Calculated properties

| compound | space group | system | measured | method | remark | result |
|---|---|---|---|---|---|---|
| MnPd5Ni6 | #25 | - | - | MACE-MPA-0 (machine-learned potential) | - | lowest optical-branch frequency at the BZ center (negative for an imaginary mode) 42.57 cm⁻¹ |
| C20H18 | #5 | - | - | rVV10 | - | electron band mass 3.16 m_0 |
| AgAuNiIn | P3m1 | - | - | PET-OMat-S (machine-learned potential) | without LO-TO splitting | maximum zone-center phonon frequency (no LO-TO splitting) 218 cm⁻¹ |
| Pt2PdFe9 | #123 | uniaxial strain ε = -1.5% along [001] | - | PBEsol+SOC | - | N(E) within ~0.4 eV of EF 1.196 states/eV per atom; maximum local spin moment 2.641 μB; largest absolute orbital contribution to an atom's magnetic moment 0.081 μB |
| Ta3Nb5N8 | #156 | - | - | LDA | - | N(E) within ~0.4 eV of EF 0.137 states/eV per atom |
| La3In2Ga | #164 | biaxially strained by -0.8% in the (11-20) plane | - | PBEsol | - | computed bandgap energy 0.00 eV |
| NbW2Te6 | #8 | - | - | r2SCAN+rVV10 | - | cell volume per atom 26.0 Å³ per atom |
| brookite TiO2 | #61 | - | TiO2 (anatase, I41/amd): electron mass 1 m_e (approximate) | PBEsol | - | electron band mass 1.40 m_0 |
| Co2NiPd | #129 | - | - | HSE06 | - | net spin moment 1.21 Bohr magnetons per atom |
| SeO2Cl2 | Fdd2 | at 8 GPa | - | HSE06+D3 | doubtful | hole eff. mass (directional harmonic avg.) 2.756 m_0 |
| Bi2SeTe2 | R3m | - | - | rev-vdW-DF2 | doubtful: the gap is so narrow that the bands may be inverted | hole eff. mass (directional harmonic avg.) 0.114 m_0 |
| Mn2FeSi | #123 | - | - | PBEsol | - | density 7.257 g/cm3; mean nearest-neighbor separation 2.492 Å; lattice constant a 3.573 Å; lattice constant c 3.474 Å; average nearest-neighbor distance at the 12-coordinate Si site 2.503 Å |
| BaAgPTe4 | #82 | - | - | PBEsol | doubtful: it relaxed to a cell whose proportions differ from the given one's by over 8% | median optical transition energy 2.544 eV |
| NaSeO2F | #11 | - | - | r²SCAN | - | computed bandgap energy 3.97 eV |
| wurtzite ZnO | - | biaxially strained by +1.2% in the (10-10) plane | unstrained ZnO (P63mc): volume 11.80 Å³/atom (diffraction) | r²SCAN | - | cell volume per atom 12.0 Å³ per atom |
| Zr5Zn2Al | #139 | - | - | LDA | doubtful: it includes the strain energy of another functional's geometry | ΔEf -0.28 eV per atom |
| ZrMo3S8 | #44 | biaxially strained by -2% in the (010) plane | - | r2SCAN+D3(BJ) | - | total energy per atom referenced to zero strain 12.70 meV/atom; half-trace of the in-plane stress tensor (compression negative) -5.428 GPa |
| CrMoP2 | P-6m2 | P-6m2 order with 6% unlike pairs | - | rev-vdW-DF2 | doubtful: it includes the strain energy of another functional's geometry | ΔEf -0.57 eV per atom |
| Al2Ti2O7 | #12 | - | - | PBEsol | - | cell volume per atom 11.4 Å³ per atom |
| Sc5PdIn4 | #123 | lattice parameters set to Sc5PdGe4 values | - | r²SCAN | - | N(E) within ~0.2 eV of EF 0.640 states/eV per atom |
| CaB2GeO6 | #148 | - | - | PBEsol | - | Hill-averaged shear modulus GH 71.17 GPa; Young's modulus (Voigt–Reuss–Hill average) 182.1 GPa; elastic tensor component C11 322.9 GPa; elastic tensor component C12 96.42 GPa; elastic tensor component C13 79.92 GPa |
| 9R-BaSiO3 | - | - | - | SevenNet-0 (machine-learned potential) | - | cell volume per atom 12.3 Å³ per atom |
| C2HgN2O2 | #64 | pressure: 4.5 GPa | - | r2SCAN+D3(BJ) | - | cell volume per atom 12.6 Å³ per atom |
| MoCo2Ni | #123 | - | - | PET-OMat-S (machine-learned potential) | - | ΔEf 0.01 eV per atom |
| CaTl2Se2O8 | #166 | lattice parameters set to SrTl2Se2O8 values | - | HSE06 | - | computed minimum direct band gap 5.621 eV; hole eff. mass (directional harmonic avg.) 2.051 m_0 |
| Fe7SnAl4 | #164 | - | - | MACE-MPA-0 (machine-learned potential) | - | cell volume per atom 12.9 Å³ per atom |
| Ti2VCr2N5 | #160 | - | - | PBEsol | doubtful | net spin moment 0.43 Bohr magnetons per atom |
| K5CuO2Te | #123 | - | - | MACE-MPA-0 (machine-learned potential) | - | bulk modulus B0 23 GPa |
| C4H12Pb | #62 | - | - | HSE06+D3(BJ) | doubtful | hole eff. mass (directional harmonic avg.) 4.459 m_0 |
| TiTa3C3Si | R3m | - | - | HSE06 | - | N(E) within ~0.2 eV of EF 0.367 states/eV per atom |
| Ti2ZnRh5 | #139 | - | - | r²SCAN | - | cell volume per atom 14.0 Å³ per atom |
| ZrO2 | Pca21 | - | volume 11.28 Å³/atom (diffraction) | r²SCAN | - | cell volume per atom 11.4 Å³ per atom |